{"compound": "La2Rh", "space_group": "#166", "method": "DFT-PBEsol", "remark": "doubtful: it relaxed to a cell whose proportions differ from the given one's by over 8%", "cell volume per atom [Å³/atom]": 29.4}
{"compound": "Ta6C5", "space_group": "#12", "method": "DFT-r2SCAN", "remark": "without LO-TO splitting", "highest phonon wavenumber at q = 0 (without LO–TO splitting) [cm^-1]": 719}
{"compound": "InAl2PAs2", "space_group": "#156", "system": "-1% uniaxial deformation along [0001]", "method": "PET-MAD-S 1.6 (machine-learned potential)", "E(ε) − E(0) [meV atom⁻¹]": 0.933, "longitudinal stress in uniaxial tension (+) or compression (−) [GPa]": -1.240}
{"compound": "Mg2BeZn3Te6", "space_group": "#156", "method": "TASK", "hole conductivity effective mass (directional harmonic mean) [m_0]": 0.403}
{"compound": "Ca2ScIO6", "space_group": "#146", "method": "DFT-PBEsol", "total (electronic + ionic) dielectric constant": 69.6}
{"compound": "CdGa2GeAs4", "space_group": "I-42m", "method": "DFT-PBEsol", "single-crystal elastic constant C44 [GPa]": 45.65, "ν_VRH": 0.269, "longitudinal sound speed in the polycrystalline material [km/s]": 4.513, "speed of sound (shear waves, polycrystal) [km/s]": 2.538, "Debye temperature ΘD from the average sound velocity [K]": 292.3}
{"compound": "NbIr7", "space_group": "#225", "system": "with the lattice vectors of ZrIr7", "method": "DFT-PBEsol", "N(E) within ~0.2 eV of EF [states/eV per atom]": 0.816}
{"compound": "CsKCaH4", "space_group": "#107", "method": "DFT-r2SCAN", "lowest zone-centre optic mode frequency (negative when imaginary) [cm^-1]": 59.81, "mean electronic dielectric constant ε∞": 2.881, "n_avg (long-wavelength limit, mean over directions)": 1.697, "birefringence (ne − no)": -0.016}
{"compound": "K3TaSeTe3", "space_group": "#160", "system": "+2.4% uniaxial deformation along [1-100]", "method": "DFT-PBEsol", "lowest zone-centre optic mode frequency (negative when imaginary) [cm^-1]": 43.87}
{"compound": "MgIrZn2", "space_group": "I-4m2", "method": "DFT-PBEsol", "product of resistivity and electron mean free path, averaged over directions [10⁻¹⁶ Ω m²]": 11.74, "ab-plane ρ × λ [10⁻¹⁶ Ω m²]": 12.06, "c-axis resistivity–mean free path product [10⁻¹⁶ Ω m²]": 11.14, "ν_VRH": 0.349}
{"compound": "Cs2TlVSe4", "space_group": "#121", "system": "-1.5% uniaxial deformation along [110]", "method": "DFT-PBEsol", "E(ε) − E(0) [meV atom⁻¹]": 0.028, "longitudinal stress in uniaxial tension (+) or compression (−) [GPa]": -0.019}
{"compound": "gallium niobate", "space_group": "#12", "system": "(010) biaxial strain, ε = +1.5%", "method": "DFT-PBEsol", "cell volume per atom [Å³/atom]": 12.7, "experiment": "unstrained GaNbO4 (C2): volume 12.59 Å³/atom (diffraction)"}
{"compound": "potassium tantalate", "space_group": "#221", "system": "+1.5% [110] uniaxial strain, lateral dimensions fixed", "method": "DFT-PBEsol", "E(ε) − E(0) [meV atom⁻¹]": 2.942, "longitudinal stress in uniaxial tension (+) or compression (−) [GPa]": 5.277}
{"compound": "SrLaInSn", "space_group": "F-43m", "method": "DFT (LDA)", "remark": "doubtful: it includes the strain energy of another functional's geometry", "formation energy [eV per atom]": -0.56}
{"compound": "CsAgS", "space_group": "#187", "method": "DFT-PBEsol", "formation energy [eV per atom]": -0.67}
{"compound": "SiC", "space_group": "P42/mnm", "system": "+1.6% biaxial strain in the (001) plane", "method": "GFN1-xTB (tight binding)", "E(ε) − E(0) [meV atom⁻¹]": 7.088, "average in-plane stress (tensile positive) [GPa]": 5.899}